DFT results

Crystal, Symmetry, Case, Functional, Result, expt.
Ti6GeSb, C2/m, 2 + 2 superlattice, WC, DOS within ~0.4 eV of E_F 1.024 states/eV per atom, -
TaRuCoAl, F-43m, -, optB88-vdW, net spin moment 0.23 μB per atom, -
HfTiC, R-3m, superlattice with a 2 + 2 repeat, GGA-PBEsol, mean atomic volume 14.6 Å³ per atom, -
LaFeGe, P4/nmm, -, PBEsol+DMFT, largest lasting magnetic moment of any d shell in the paramagnetic regime 0.550 Bohr magnetons; largest equal-time local magnetic moment of any d shell 1.862 Bohr magnetons; quasiparticle mass enhancement 1.429, -
rock-salt ZrC, Fm-3m, -, HSE06 hybrid DFT, bulk modulus B 238 GPa, bulk modulus 223.1 GPa
MnCoZn2, P4/mmm, -, r2SCAN meta-GGA, net spin moment 1.27 μB per atom, -
Ti2RuIr, Fm-3m, -, HSE06 hybrid DFT, DOS within ~0.4 eV of E_F 0.844 states/eV per atom, -
bismuth niobate, Cmc2_1, -, WC, hole effective mass m_h* harmonically averaged over directions 1.397 m_0, -
Fe2Ni5Pd5, Pmma, superlattice with a 2 + 2 repeat, PET-OMat-S (machine-learned potential), Voigt–Reuss–Hill shear modulus 70.65 GPa; polycrystalline Young's modulus (Hill) 182.4 GPa; Poisson's ratio (Hill) 0.291; longitudinal sound velocity v_l (polycrystalline) 4.891 km s⁻¹; transverse elastic wave velocity in the polycrystal 2.657 km s⁻¹; Debye temperature from elastic wave velocities 375.7 K, -
LaCoSiP, P4/nmm, -, r2SCAN meta-GGA, net spin moment 0.13 μB per atom, -
kotulskite (palladium monotelluride), P6_3/mmc, -, GGA-PBEsol, DOS within ~0.4 eV of E_F 0.514 states/eV per atom, -
hexagonal zinc sulfide, -, -, r2SCAN+rVV10, CBM effective mass 0.20 m_0, electron mass 0.28 m_e (experimental value quoted from Madelung's 1992 compilation)
L11 PtCu, -, -, GGA-PBEsol, DOS within ~0.4 eV of E_F 0.523 states/eV per atom, -
LaCuHg2, Cmcm, -, vdW-DF-C09, calculated bandgap energy 0.00 eV, -
EuCaMgPAs, Cmc2_1, -, MACE-MPA-0 (machine-learned potential), Debye temperature from elastic wave velocities 291.8 K, -
Cd2HgSe2Te, Imm2, -, PET-MAD-S 1.6 (machine-learned potential), bulk modulus B 44 GPa, -